DFT results

Calculations on Cd4SSe2Te (C2/m) with PET-OMAD-S (machine-learned potential) (remark: without LO-TO splitting) yield a highest Γ-point phonon frequency of 193 cm⁻¹.
Calculations on Hf2N4TiZr (Cm, monoclinic) with PET-MAD-S 1.6 (machine-learned potential) yield an incompressibility of 222 GPa.
With DFT-PBE, we obtain for ScInN2 (R-3m) a ΔE_f of -0.81 eV/atom.
With r2SCAN+rVV10, we obtain for CdO2STi (P4/mmm, tetragonal) a density of states within about 0.2 eV of the Fermi energy of 0.098 states/eV per atom.
With SCAN, we obtain for dihafnium sulfide (P63/mmc, hexagonal) (under biaxial strain of -0.8% in the (0001) plane) a density of states within about 0.2 eV of the Fermi energy of 0.403 states/eV per atom.
With DFT-PBEsol, we obtain for ordered MoS1.5Te0.5 (Ima2, orthorhombic) a density of states within about 0.4 eV of the Fermi energy of 0.461 states/eV per atom.
Calculations on LaNi7In6 (Ibam) with DFT-PBE yield an average volume per atom of 17.1 Å3/atom.
Calculations on ZnSnO3 (C2/m) with DFT (LDA) yield a calculated bandgap energy of 0.37 eV. As measured, ZnSnO3 (R-3) has a band gap of 3.7 eV (powder, optical absorption).